Simulation summary

| Crystal | Space group | Case | Method | Remark | Mean atomic volume [Å^3/atom] | measured |
|---|---|---|---|---|---|---|
| C15 NbCo2 | - | - | PET-MAD-S 1.6 (machine-learned potential) | - | 12.4 | volume = 12.95 Å³/atom (diffraction) |
| Tl2TeI6 | Fm-3m | - | DFT (r2SCAN) | - | 42.8 | Tl2TeI6 (P21/c): volume = 40.12 Å³/atom (diffraction) |
| ordered Sn0.25Si0.75 | P3m1 | -1.6% uniaxial strain along [11-20] | DFT (LDA) | - | 22.7 | - |
| ordered W0.5Mo0.5S0.75Se1.25 | Pm | -1.2% biaxial strain in the (001) plane | GFN1-xTB (tight binding) | - | 18.1 | - |
| ordered W0.5Mo0.5STe | P3m1 | - | rev-vdW-DF2 | - | 21.5 | - |
| CoPdNi2 | C2/m | +1% uniaxial strain along [100] | PET-OMat-S (machine-learned potential) | - | 12.1 | - |
| WSe3 | Pm-3m | - | DFT (r2SCAN) | - | 29.5 | - |
| ordered Ga0.75Al0.25As0.25Sb0.75 | R3m | - | PET-MAD-S 1.6+D3(BJ) (machine-learned potential) | - | 26.9 | - |
| CuSn3 | C2/m | at 4 GPa | DFT-PBEsol | - | 21.5 | - |
| SrCu4As2 | R-3m | -1% biaxial strain in the (0001) plane | DFT-PBEsol | - | 16.3 | unstrained SrCu4As2 (R-3m): volume = 17.08 Å³/atom (diffraction) |
| Cu3AsS4 | Pmn21 | +0.8% biaxial strain in the (001) plane | DFT-PBE | - | 18.9 | unstrained Cu3AsS4 (Pmn21): volume = 18.46 Å³/atom (diffraction) |
| Ce2SnPbO6 | R3 | +2% biaxial strain in the (0001) plane | PET-OMat-S (machine-learned potential) | doubtful | 18.4 | - |
| YGaN2 | R-3m | - | AM05 | - | 11.9 | - |
| Sr2AlBiO6 | Fm-3m | at 6 GPa | SCAN | - | 12.1 | - |
| Cd2AsI | R-3m | +1% biaxial strain in the (10-10) plane | PET-OMat-S (machine-learned potential) | - | 28.3 | - |
| β-germanium nitride | P63/m | +0.5% biaxial strain in the (0001) plane | DFT-PBEsol | - | 12.5 | - |
| copper germanium telluride (Cu2GeTe3) | Imm2 | +1% biaxial strain in the (100) plane | PET-OMat-S (machine-learned potential) | - | 27.8 | - |
| B2 CoGa | Pm-3m | +0.8% uniaxial strain along [111] | DFT-PBE | - | 12.0 | unstrained CoGa (Pm-3m): volume = 11.98 Å³/atom (diffraction) |
| tetragonal barium peroxide | - | +1% biaxial strain in the (110) plane | DFT-PBE | - | 17.2 | unstrained BaO2 (I4/mmm): volume = 16.33 Å³/atom (diffraction) |
| ordered Ga0.5Al0.5P | Pmn21 | -1.5% biaxial strain in the (001) plane | DFT-PBEsol | - | 20.0 | - |
| L11 PtAg | - | - | DFT-PBEsol | - | 15.6 | - |
| h-boron nitride | P63/mmc | -2.4% uniaxial strain along [0001] | rev-vdW-DF2 | - | 8.7 | unstrained BN (P63/mmc): volume = 9.04 Å³/atom (diffraction) |
| Sb4S3Se3 | Pm | -1.2% biaxial strain in the (001) plane | PBE+D3(BJ) | - | 24.5 | - |
| TaWRh3Cu | R3m | - | DFT (LDA) | - | 14.1 | - |
| Ru2GeSi | P4/mmm | at 8 GPa | DFT-PBE | - | 12.9 | - |
| TiW | Cmmm | - | r2SCAN+rVV10 | - | 15.8 | - |
| Ir2CoNi5Si8 | Pm | at 1.5 GPa | GFN1-xTB (tight binding) | doubtful: it relaxed to a cell whose proportions differ from the given one's by over 8% | 13.9 | - |
| Ti2Nb2VN5 | R3m | +1% biaxial strain in the (0001) plane | DFT (LDA) | - | 9.5 | - |
| cotunnite (lead chloride) | - | -0.8% uniaxial strain along [100] | DFT (r2SCAN) | - | 26.6 | unstrained PbCl2 (Pnma): volume = 25.91 Å³/atom (diffraction) |
| Ba3Y2S6 | I4/mmm | - | DFT-PBE | - | 31.1 | - |
| InGa3Al2P6 | Pm | +1.5% uniaxial strain along [010] | SevenNet-l3i5 (machine-learned potential) | - | 21.8 | - |
| B3 aluminum antimonide | - | - | MACE-MPA-0+D3(BJ) (machine-learned potential) | - | 28.9 | volume = 28.86 Å³/atom (diffraction) |